Calculated properties

compound & symmetry & functional & V/N [Å³ per atom] & experiment \\
\hline
Ca3PdAl3Ge2 & P-62m & SG4 & 20.0 & - \\
TiNi5 & F-43m & EAM (force field) & 12.2 & - \\
Ti4CoIr3Ge4 & Pm & HSE06 & 14.7 & - \\
NaGaAs & C2/m & HSE06 & 23.4 & - \\
IrRh2In4 & R-3m & MACE-MPA-0 (machine-learned potential) & 18.9 & - \\
NbO2 & P21/c & PBEsol & 11.4 & NbO2 (I41/a): volume 11.69 Å³/atom (diffraction) \\
HfVBi & I4/mmm & PBEsol & 20.8 & - \\
LaY4Bi4Sb & Immm & PBEsol & 31.0 & - \\
BaCaZnP2 & Cmc21 & r²SCAN+rVV10 & 24.5 & - \\
Pb3S2Se & Immm & r²SCAN & 27.6 & - \\
V2RhPd2 & I4/mmm & vdW-DF3-opt1 & 13.8 & - \\
TaNiPdAu & F222 & HSE06 & 14.8 & - \\
SrCaAuAsO6 & Cm & r²SCAN & 12.7 & - \\
In5GeSe2S2 & C2/m & PBEsol & 22.8 & - \\
Ti2Co3NiSi4 & C222 & r²SCAN & 12.6 & - \\
InCuHfS3 & P21/m & r²SCAN & 21.9 & - \\
CoIrRu16 & C2/m & PBEsol & 13.2 & - \\
CoNiAl3 & P3m1 & PBEsol & 13.4 & - \\
Ti6Mo2AlCo3 & Cmmm & PBEsol & 14.0 & - \\
Ca2BiAs & P4/mmm & r²SCAN+SOC & 27.2 & - \\
Hf2PtSe4Te2 & Cm & r²SCAN+rVV10 & 25.9 & - \\
NbRhNi & Amm2 & PBEsol & 13.8 & - \\
SrCa2Ir & Cmcm & LDA & 27.9 & - \\
Rb2KTa3O9 & P3m1 & LDA & 12.7 & - \\
Sc2Zr2Fe2Si3Ge & Cm & HSE06 & 16.1 & - \\
Ta3Nb3W4Mo4 & Cmmm & PET-MAD-S 1.6 (machine-learned potential) & 16.7 & - \\
Cd4O2SeS & I-4 & PBEsol & 20.7 & - \\
NbCuSn & Pnma & r²SCAN+D3(BJ)-ATM & 16.9 & - \\
BaSrIrGa & R3m & PBEsol & 33.5 & - \\
PdNiIn3 & P-3m1 & r²SCAN+rVV10 & 18.5 & - \\
TiV5Mo2 & I4/mmm & PET-OMat-S (machine-learned potential) & 14.3 & - \\
Pb3S2Te & C2/m & PBEsol & 28.2 & - \\